Crystal, Space group, Case, Theory, Remark, Result, experimental value
Li4PCl(11-20) surface, R-3m, d_slab = 4.2 Å, DFT (PBEsol), -, ionization energy 3.9 eV, -
orthorhombic tridymite (silicon(IV) oxide), C222_1, -, PBE+D3, -, calculated band gap 5.8 eV, "SiO2 (amorphous, fused silica): band gap 9.0 eV (298 K)"
w-boron nitride(10-10) surface, P6_3mc, d_slab = 8.8 Å, HSE06@PBE, -, calculated smallest direct gap 6.223 eV, "BN (hexagonal layered, P63/mmc): smallest direct gap 6.36 eV (film, 300 K, photocurrent excitation spectroscopy)"
3C-aluminium nitride(110) surface, -, d_slab = 6.2 Å, DFT (PBE), -, surface energy 2.2 J/m², -
TiNiSi, F-43m, -, PBE0, -, calculated band gap 1.7 eV, -
TlBi2, P6/mmm, "germanium at the thallium position (Ge_Tl), site fraction 1/12", DFT (PBE), -, lattice constant a 5.740 Å; lattice constant c 3.388 Å; mean distance from the doped site to its 14 nearest neighbours 3.700 Å; change in volume per atom -0.132 %, -
Pt3SeS5, P3m1, "iron at the platinum position (Fe_Pt) (site 2 of 3), 16.7% Fe substitution", rev-vdW-DF2, -, density of states within about 0.4 eV of the Fermi level 0.300 states/eV per atom; spin polarisation near the Fermi level -47.18 %; net spin moment of the cell 1.434 μB; largest spin moment on one atom 1.418 μB, -
Ge7C, P3m1, "bismuth at the germanium position (Bi_Ge) (site 2 of 7), 3.57% Bi substitution", DFT (PBEsol), -, lattice constant a 3.873 Å; lattice constant c 12.75 Å; mean distance from the doped site to its 4 nearest neighbours 2.650 Å; change in volume per atom 2.848 %, -
Y3Ti3Al2C2, Cmm2, "Zn substituting for Al (12-fold site), 1 in 6", DFT (PBE), -, lattice constant a 6.416 Å; lattice constant b 6.416 Å; lattice constant c 9.117 Å; mean distance from the doped site to its 12 nearest neighbours 3.156 Å; change in volume per atom -0.047 %, -
alpha-alane (aluminum trihydride), -, "(11-20) slab, d_slab = 6.7 Å", PET-MAD-S 1.6 (machine-learned potential), -, surface energy 0.7 J/m², -
Cd2Zn4Se3Te3, P3m1, "neutral vacancy on the tellurium sublattice (V_Te) (site 1 of 3), 36-atom supercell, referenced to the pure elements", DFT (PBEsol), -, formation energy 3.1 eV, -
ordered TiSn0.5Si1.5O6, P1, -, WC, doubtful: it includes the strain energy of another functional's geometry, energy of mixing from TiSiO4 and SnSiO4 in the P2 structure -2.194 meV/atom, -